Ti$_{8}$CN$_{7}$ (No. 65) by DFT-r2SCAN -> largest C–ligand distance in the first coordination shell 2.125 Å
BaMgF4 (P4/mmm) by HSE06@PBE -> theoretical energy gap 7.1 eV; vs lab value: BaMgF4 (Cmc21): optical gap = 9.5 eV (absorption onset from transmission and excitation spectra)
In$_{2}$Sc$_{3}$N$_{5}$ (No. 166) by PET-OMAD-S (machine-learned potential) -> softest optical mode frequency at q = 0 (negative if unstable) 85.50 cm^-1
Pt4GeSi3 (Pm) by LAK (remark: doubtful: it includes the strain energy of another functional's geometry) -> formation enthalpy -0.5 eV per atom
Mo$_{3}$WTe$_{8}$ (No. 25), uniaxially strained by +2% along [100], zero transverse strain by rev-vdW-DF2 -> mean distance to the closest neighbouring atom 2.732 Å, shortest Te–X distance (X in the first shell) 2.731 Å, largest Te–ligand distance in the first coordination shell 2.747 Å
InKCs$_{2}$I$_{6}$ (No. 225) by DFT-PBE (remark: doubtful) -> harmonic mean of the directional hole effective masses 1.224 m_e
Ni$_{3}$Pt$_{5}$ (No. 35) by DFT-PBE -> unit-cell edge length a 5.451 Å, cell length b 7.620 Å, lattice constant c 5.426 Å, density 16.97 g cm⁻³, mean distance to the closest neighbouring atom 2.627 Å, shortest Ni–X distance (X in the first shell) 2.581 Å
MoWTiTa (No. 59), -1.5% uniaxial deformation along [100] by DFT-r2SCAN -> unit-cell edge length a 3.166 Å, cell length b 4.592 Å, lattice constant c 8.979 Å, density 12.94 g cm⁻³, mean distance to the closest neighbouring atom 2.710 Å, shortest Ta–X distance (X in the first shell) 2.737 Å
CsCl-type rubidium bromide by DFT-PBE -> average volume per atom 37 Å3/atom; vs lab value: RbBr (Fm-3m): volume = 40.65 Å³/atom (diffraction)
Ta$_{2}$ScYO$_{8}$ (No. 5) by MACE-MPA-0 (machine-learned potential) -> G$_{H}$ 56.39 GPa, VRH-averaged elastic modulus E 151.0 GPa
NbVN$_{2}$ (No. 194), same cell size and shape as VMoN$_{2}$ by DFT-PBE -> near-Fermi-level density of states (DOS, window half-width ≈ 0.2 eV) 0.285 states/eV per atom
Zr2Si3C4Ge (R3m) by rev-vdW-DF2 -> formation enthalpy 0.0 eV per atom
MoSSe (No. 186), +0.8% (0001) biaxial strain by PBE+D3(BJ) -> lattice strain perpendicular to the (0001) planes -0.287 %
NiAs-type chromium monoantimonide (No. 194), +2.4% (10$\bar{1}$0) biaxial strain by DFT-PBEsol -> near-Fermi-level density of states (DOS, window half-width ≈ 0.2 eV) 0.573 states/eV per atom, ⟨v$_{F}$⟩ 4.623 10⁵ m/s, spin polarisation near the Fermi level 25.74 %, largest on-site spin moment 2.740 μ_B, strain energy E$_{s}$ 9.021 meV per atom, average in-plane stress (tensile positive) 3.122 GPa; vs lab value: unstrained CrSb (P63/mmc): ordered moment = 2.48 μB (single crystal, for Cr, 1.5 K, single-crystal neutron diffraction)
Ti2IrNiSi2 (Pmn21), -1.5% biaxial strain in the (100) plane by DFT-r2SCAN -> unit-cell edge length a 3.791 Å, cell length b 6.125 Å, lattice constant c 7.024 Å, density 8.203 g cm⁻³, mean distance to the closest neighbouring atom 2.418 Å, shortest Ir–X distance (X in the first shell) 2.344 Å
GaInS$_{2}$ (No. 187), (0001) biaxial strain, ε$_{∥}$ = +4.5%, ε$_{⊥}$ = 0 by PBE+D3(BJ) -> strain energy E$_{s}$ 30.17 meV per atom, average in-plane stress (tensile positive) 4.228 GPa